Computed values

- LaCaCsI$_6$ (space group P312, trigonal): r2SCAN meta-GGA density 3.648 g/cm³, mean distance to the nearest neighbour 3.231 Å, lattice constant a 8.178 Å, lattice constant c 8.436 Å, mean distance from the I site to its 2 nearest neighbours 3.165 Å
- W2Ge (space group P-3m1): HISS+SOC theoretical band gap 0.00 eV
- GaZnAu (space group P-62m, hexagonal): PET-OMat-S (machine-learned potential) elastic constant C44 2.83 GPa, Poisson's ratio (Hill average) 0.457, longitudinal speed of sound in a polycrystal 2.650 km/s, transverse speed of sound in a polycrystal 0.744 km/s, elastic Debye temperature 97.61 K
- NaLi2Zr3Rh3Sn3 (space group Imm2), at 6 GPa: HSE06 hybrid DFT longest distance from Na to its first shell of neighbours 2.809 Å, change in volume -4.026 %
- Ni$_3$PdSi$_4$ (space group Amm2, orthorhombic): SevenNet-0 (machine-learned potential) bulk modulus 173 GPa
- CdSbI (space group P2$_1$/m, monoclinic): SCAN+rVV10 theoretical smallest direct gap 0.265 eV
- Al$_2$Ag$_2$Mg (space group C2/m, monoclinic), at 3 GPa: r2SCAN+rVV10 volume 16.7 Å³ per atom
- Rh$_2$LaSi$_2$P (space group I4/mmm, tetragonal): HSE06 hybrid DFT bulk modulus 118 GPa
- CrCoPt2 (space group P4/mmm): r2SCAN+SOC density of states within about 0.2 eV of the Fermi level 1.167 states/eV per atom, largest spin moment on one atom 3.086 μB, largest orbital moment on one atom, in size 0.076 μB
- β-silicon nitride: r2SCAN meta-GGA formation energy -1.28 eV per atom; vs lab value: formation enthalpy = -828 kJ/mol, or -1.226 eV/atom (powder, 298.15 K, fluorine combustion calorimetry)
- Li$_2$CsSb (space group Amm2, orthorhombic): r2SCAN meta-GGA theoretical smallest direct gap 1.049 eV
- MnLa$_3$N (space group P4/mmm, tetragonal): r2SCAN meta-GGA density of states within about 0.4 eV of the Fermi level 0.829 states/eV per atom, spin polarisation near the Fermi level -11.60 %, largest spin moment on one atom 4.475 μB